We ran HSE06 on NaMgLa2 in Pmm2, orthorhombic and found that its electronic density of states near the Fermi level (within about 0.2 eV) is 0.747 states/eV per atom and its average Fermi velocity is 4.285 10⁵ m/s.
We ran vdW-DF3-opt2 on SnZrSe3Te in P3m1 and found that its electronic density of states near the Fermi level (within about 0.2 eV) is 0.147 states/eV per atom.
We ran LAK on NbB2 in I41/amd and found that its electronic density of states near the Fermi level (within about 0.2 eV) is 0.325 states/eV per atom.
We ran rVV10 on Rh3NiGa2 in P-3m1 (+0.75% shear strain between [0001] and [11-20]) and found that its electronic density of states near the Fermi level (within about 0.2 eV) is 0.831 states/eV per atom, its spin polarisation of the electronic states near the Fermi level is -41.24 % and its maximum local spin moment is 0.668 μ_B.
We ran r²SCAN on Mn2SiMoC4 in P3m1, trigonal and found that its electronic density of states near the Fermi level (within about 0.2 eV) is 0.319 states/eV per atom, its spin polarisation of the electronic states near the Fermi level is 30.75 % and its maximum local spin moment is 2.813 μ_B.
When MnPd2In in Fm-3m, cubic (under an applied pressure of 10 GPa) is calculated with LDA, the electronic density of states near the Fermi level (within about 0.2 eV) is 0.482 states/eV per atom, the average Fermi velocity is 6.322 10⁵ m/s, the spin polarisation of the electronic states near the Fermi level is -25.51 % and the maximum local spin moment is 3.687 μ_B. When MnPd2In (Fm-3m) at ambient pressure is measured, the ordered moment is 4.3 μB (powder, for Mn, neutron diffraction).
We ran HSE06 on Sc4Ir2Pt in R-3m, rhombohedral and found that its electronic density of states near the Fermi level (within about 0.2 eV) is 0.478 states/eV per atom.
When HfV3CN3 in Amm2, orthorhombic is calculated with PBEsol, the electronic density of states near the Fermi level (within about 0.2 eV) is 0.549 states/eV per atom, the Voigt–Reuss–Hill shear modulus is 182.3 GPa, the Hill Young's modulus EH is 454.2 GPa, the VRH Poisson's ratio is 0.246, the longitudinal wave speed cL in a polycrystal is 7.954 km s⁻¹ and the isotropic aggregate VS is 4.619 km s⁻¹.
We ran HSE06 on Ni2CuAl in I4/mmm (+0.5% biaxial strain in the (001) plane) and found that its electronic density of states near the Fermi level (within about 0.2 eV) is 0.212 states/eV per atom, its average Fermi velocity is 10.25 10⁵ m/s, its elastic strain energy is 0.335 meV per atom and its mean in-plane normal stress in the tension-positive convention is 0.713 GPa.
We ran PBEsol on IrCu3 in Pm-3m, cubic (remark: doubtful) and found that its electronic density of states near the Fermi level (within about 0.2 eV) is 0.729 states/eV per atom.
When ScAu2Sn in I4/mmm, tetragonal is calculated with r²SCAN, the electronic density of states near the Fermi level (within about 0.2 eV) is 0.347 states/eV per atom, the average Fermi velocity is 9.121 10⁵ m/s, the Drude plasma energy ħω_p averaged over directions is 6.285 eV, the in-plane Drude plasma frequency is 6.282 eV, the free-carrier plasma energy in the c direction is 6.293 eV and the ρ × λ (directional average) is 11.86 10⁻¹⁶ Ω m².
We ran r²SCAN on As2O2Se in I4/mmm, tetragonal and found that its electronic density of states near the Fermi level (within about 0.2 eV) is 0.040 states/eV per atom.
We ran r²SCAN on PtB in I41/amd and found that its electronic density of states near the Fermi level (within about 0.2 eV) is 0.442 states/eV per atom.
When VZn3 in P63/mmc, hexagonal is calculated with HSEsol, the electronic density of states near the Fermi level (within about 0.2 eV) is 0.237 states/eV per atom, the spin polarisation of the electronic states near the Fermi level is -22.78 % and the maximum local spin moment is 1.574 μ_B.
We ran r²SCAN+rVV10 on Au3Ag2 in C2/m, monoclinic (ε_biax = +2.4% in the (001) plane) and found that its electronic density of states near the Fermi level (within about 0.2 eV) is 0.249 states/eV per atom and its mean in-plane normal stress in the tension-positive convention is 2.337 GPa.
When Ti2CuGe in P4/mmm, tetragonal (at the lattice parameters of Ti2CuSn) is calculated with HSE06, the electronic density of states near the Fermi level (within about 0.2 eV) is 0.764 states/eV per atom and the average Fermi velocity is 3.329 10⁵ m/s.
When Hf2ZrCuN in P4/mmm, tetragonal is calculated with HISS, the electronic density of states near the Fermi level (within about 0.2 eV) is 0.307 states/eV per atom.
We ran HSE06+D3(BJ) on NbWSSe3 in P3m1, trigonal and found that its electronic density of states near the Fermi level (within about 0.2 eV) is 0.375 states/eV per atom, its Voigt–Reuss–Hill shear modulus is 45.28 GPa, its Hill Young's modulus EH is 111.0 GPa, its C11 is 210.4 GPa, its C12 is 50.96 GPa and its C13 is 12.96 GPa.
When NiAs-type IrSn is calculated with WC, the electronic density of states near the Fermi level (within about 0.2 eV) is 0.397 states/eV per atom and the average Fermi velocity is 7.694 10⁵ m/s.
When PtCd2In in P4/mmm, tetragonal is calculated with mBEEF, the electronic density of states near the Fermi level (within about 0.2 eV) is 0.286 states/eV per atom and the average Fermi velocity is 11.64 10⁵ m/s.
We ran BEEF-vdW on Si2CGe in Pmn21 (+2.4% uniaxial strain along [010], other dimensions held) and found that its electronic density of states near the Fermi level (within about 0.2 eV) is 0.183 states/eV per atom.
When GdSnN in P4/nmm, tetragonal is calculated with HSEsol, the electronic density of states near the Fermi level (within about 0.2 eV) is 0.365 states/eV per atom, the spin polarisation of the electronic states near the Fermi level is 36.28 % and the maximum local spin moment is 6.919 μ_B.
We ran SCAN on FeGa in Pm-3m, cubic and found that its electronic density of states near the Fermi level (within about 0.2 eV) is 0.963 states/eV per atom, its average Fermi velocity is 3.720 10⁵ m/s, its spin polarisation of the electronic states near the Fermi level is -72.80 % and its maximum local spin moment is 2.381 μ_B.
When Pt5Au in P4/mmm (+2.4% biaxial strain in the (001) plane) is calculated with HSE06, the electronic density of states near the Fermi level (within about 0.2 eV) is 0.817 states/eV per atom and the mean in-plane normal stress in the tension-positive convention is -1.255 GPa.